Calculations on NiCu10Al3 in P3m1 (at 16 GPa) with r²SCAN yield a lattice constant a of 2.544 Å, a lattice constant c of 27.72 Å, a density of 8.287 g/cm³, a mean distance to the nearest neighbour of 2.459 Å, a shortest distance from Cu to its first shell of neighbours of 2.427 Å and a longest distance from Cu to its first shell of neighbours of 2.544 Å.
Calculations on AgPt in R$\bar{3}$m ((0001) in-plane biaxial strain of +0.5%) with MS1 yield a volume of 15.7 Å³ per atom.
With HSE, we obtain for W$_{2}$ZrTa$_{3}$C$_{3}$ in P3m1 a volume of 13.6 Å³ per atom.
Calculations on Cd$_{2}$NaCsSb$_{2}$ in P$\bar{3}$m1 (uniaxially strained by -3% along [1$\bar{1}$00]) with OFR2 yield a density of states within about 0.2 eV of the Fermi level of 0.033 states/eV per atom.
With r²SCAN-L, we obtain for GaAu$_{4}$Ca$_{2}$Ge$_{3}$ in P$\bar{4}$m2 (uniaxially strained by -0.5% along [001]) a density of states within about 0.2 eV of the Fermi level of 0.420 states/eV per atom.
With HSE, we obtain for Sn$_{2}$MoNb$_{5}$ in P$\bar{4}$m2 (remark: doubtful: it includes the strain energy of another functional's geometry) an energy of formation of -0.26 eV per atom.
With Stillinger-Weber (force field), we obtain for Cd$_{3}$S$_{2}$Te in Cm ((001) in-plane biaxial strain of +1.5%) a volume of 28.2 Å³ per atom.
With r²SCAN, we obtain for Cu$_{2}$Rh$_{5}$Mn in I4/mmm ((100) in-plane biaxial strain of -0.8%) a lattice constant c of 14.54 Å, a density of 11.01 g/cm³, a mean distance to the nearest neighbour of 2.608 Å, a shortest distance from Rh to its first shell of neighbours of 2.597 Å, a longest distance from Rh to its first shell of neighbours of 2.688 Å and a strain normal to the (100) plane of 0.903 %.
With r²SCAN+D3(BJ), we obtain for SiS$_{2}$ in P$\bar{3}$m1 (at the lattice parameters of SiSe$_{2}$) an onset of strong absorption (10 per μm) of 3.666 eV, a reflectance at 589 nm of 22.51 %, a refractive index at 589 nm of 2.806, an extinction coefficient at 589 nm of 0.004, a refractive index at 193 nm of 2.597 and an extinction coefficient at 193 nm of 2.167.
With LDA, we obtain for CsRbAg6Te4 in C2/m (-1.6% uniaxial strain along [001]) (remark: doubtful: the result may have an error that comes from the set-up or the analysis) a hole mass (harmonic mean over directions) of 0.553 m_e.
Calculations on C$_{2}$H$_{2}$N$_{6}$O$_{4}$ in P2$_{1}$/c with r²SCAN+D3(BJ) yield a lattice constant a of 8.921 Å, a lattice constant b of 7.703 Å, a lattice constant c of 9.952 Å, a density of 1.905 g/cm³, a mean distance to the nearest neighbour of 1.221 Å and a β of the conventional cell of 117.4 °. When it is measured, a = 9.213, b = 7.761, c = 10.18 Å (single crystal, 293 K, single-crystal X-ray diffraction, on the paper's own axes).
With HSE, we obtain for Zn$_{2}$Pb$_{2}$SeTe$_{3}$ in P3m1 a computed band gap of 1.16 eV.
Calculations on PbIn$_{2}$S$_{5}$ in P1 (at the lattice parameters of In$_{2}$SnS$_{5}$) with AM05 yield a mean electron mass of 0.32 electron masses.
Calculations on Sc3PbB in Pm-3m with r²SCAN yield an energy of formation of -0.64 eV per atom.
With r²SCAN, we obtain for SnCr$_{2}$Nb$_{6}$ in Imm2 ((001) in-plane biaxial strain of -3%) a reflectance at 589 nm of 62.62 %, a refractive index at 589 nm of 3.574, an extinction coefficient at 589 nm of 4.162, a refractive index at 193 nm of 1.232 and an extinction coefficient at 193 nm of 2.866.
Calculations on Ti$_{4}$SiC$_{2}$N$_{3}$ in R3m with r²SCAN yield an energy of formation of -1.23 eV per atom.
With TASK, we obtain for SnPt3Te8 in P2/m a density of states within about 0.4 eV of the Fermi level of 0.269 states/eV per atom.
Calculations on Zn$_{2}$Cd$_{3}$Se$_{2}$Te$_{3}$ in Imm2 with GGA-PBEsol yield a volume of 29.1 Å³ per atom.
Calculations on PtSSe in P3m1 ((0001) in-plane biaxial strain of +3%) with r²SCAN+rVV10 yield a strain normal to the (0001) plane of -6.495 %.
With r²SCAN, we obtain for GaSrSiH in P3m1 ((10$\bar{1}$0) in-plane biaxial strain of -2.4%) a lowest optical phonon at the zone centre (negative if imaginary) of 135.9 cm⁻¹.
With HSE, we obtain for PtFeBa$_{2}$O$_{6}$ in Fm$\bar{3}$m a computed band gap of 0.00 eV.
With GGA-PBEsol, we obtain for MgLa$_{2}$BaS$_{5}$ in I4/mcm (ε = +2% along [110], all other strain components zero) a hole mass (harmonic mean over directions) of 0.699 m_e, an energy relative to the unstrained cell of 2.925 meV/atom and a uniaxial stress, positive in tension of 2.002 GPa.
Calculations on AlGaInTe$_{3}$ in Cm with HSE06+D3 yield a lattice constant a of 18.07 Å, a lattice constant b of 4.157 Å, a lattice constant c of 10.84 Å, a density of 5.018 g/cm³, a mean distance to the nearest neighbour of 2.624 Å and a β of the conventional cell of 104.9 °.
Calculations on MgGeTeO$_{6}$ in P312 with HSE yield a computed smallest direct gap of 4.968 eV, a shear modulus (Hill average) of 77.92 GPa, a Young's modulus (Hill average) of 196.8 GPa, an elastic constant C11 of 336.5 GPa, an elastic constant C12 of 137.3 GPa and an elastic constant C13 of 56.46 GPa.
Calculations on Al$_{2}$CuPt in Cmme with r²SCAN yield a volume of 13.7 Å³ per atom.
Calculations on Mo$_{5}$WN$_{3}$ in P3m1 (+3% biaxial strain parallel to (0001), zero out-of-plane strain) with OFR2 yield a density of states within about 0.2 eV of the Fermi level of 0.612 states/eV per atom.
With HSE, we obtain for Sn2CdBi2 in I4/mmm a volume of 30.1 Å³ per atom.
With HSE, we obtain for Cs$_{2}$SiH$_{6}$ in Fm$\bar{3}$m a Poisson's ratio (Hill average) of 0.276, a longitudinal speed of sound in a polycrystal of 2.938 km/s, a transverse speed of sound in a polycrystal of 1.635 km/s and an elastic Debye temperature of 209.7 K.
With r²SCAN, we obtain for Ir$_{2}$ZrSiGe in I4mm (uniaxially strained by -1.5% along [001]) a lattice constant a of 4.022 Å, a lattice constant c of 29.62 Å, a density of 11.98 g/cm³, a mean distance to the nearest neighbour of 2.485 Å, a shortest distance from Ir to its first shell of neighbours of 2.362 Å and a longest distance from Ir to its first shell of neighbours of 2.446 Å.
With TM, we obtain for CrAs$_{2}$Se$_{6}$ in R3 (remark: doubtful: the average over energy may be far from the value at the Fermi level itself, and can even change the other way) a spin polarisation near the Fermi level of 63.10 %.
With r²SCAN+D3(BJ), we obtain for 2H-NbSe$_{2}$ (uniaxially strained by +3% along [1$\bar{1}$00]) a density of states within about 0.2 eV of the Fermi level of 0.943 states/eV per atom, an energy relative to the unstrained cell of 7.945 meV/atom and a uniaxial stress, positive in tension of 3.845 GPa.
With HSE, we obtain for VNi3Se4 in P-42m (+2% biaxial strain in the (001) plane) a density of states within about 0.2 eV of the Fermi level of 0.743 states/eV per atom, an energy relative to the unstrained cell of 2.839 meV/atom and a mean in-plane stress, positive in tension of 0.954 GPa.